First-principles data

NbTa3B4 in Pmm2; vdW-DF3-opt2; volume: 11.2 A^3/atom
Co4 Si1 in #87, collinear AFM, moments changing sign from one (001) plane to the next; r2SCAN; net spin moment: 0.00 μB per atom
ordered In₂S₀.₅Se₁.₅Te in #160, constrained to the Sb₄SSe₃Te₂ lattice; r²SCAN+rVV10; theoretical E_gap: 0.00 eV
ordered Nb₀.₅Ta₁.₅C in #12; rev-vdW-DF2; electronic density of states near the Fermi level (within about 0.4 eV): 0.314 states/eV per atom
Ag1 Cs1 F6 Li1 in #163; SCAN; theoretical E_gap: 0.00 eV
B1 N4 P1 Si1 in #146; RPA@r²SCAN; formation energy: -0.83 eV/atom
wurtzite MgTe; RPA@r²SCAN; energy per atom referenced to the P-3m1 structure: -73.32 meV/atom
FeAl in Pm-3m, +3% shear strain between [001] and [110]; MN15-L; electronic density of states near the Fermi level (within about 0.2 eV): 1.164 states/eV per atom; mean Fermi velocity ⟨vF⟩: 3.202 10⁵ m/s; spin polarization near the Fermi level: -78.53 %; largest atomic spin magnetic moment: 2.417 μB; vs observed: unstrained FeAl (Pm-3m): ordered moment = 0 μB (for Fe)
Bi1 O6 Pb2 Sc1 in #225; LDA; volume: 13.5 A^3/atom
Ca1 Cu2 Ga1 in #166, constrained to the CaCu₂Al lattice; r²SCAN+D4; electronic density of states near the Fermi level (within about 0.2 eV): 0.390 states/eV per atom; mean Fermi velocity ⟨vF⟩: 7.661 10⁵ m/s
Ca1 O3 Se1 in #14, biaxially strained by -0.75% in the (010) plane; r2SCAN (remark: doubtful); direction-averaged hole mass mh (harmonic mean): 3.687 m_0
Ag3 W5 in #35; r²SCAN+SOC (remark: doubtful: it includes the strain energy of another functional's geometry); formation energy: 0.38 eV/atom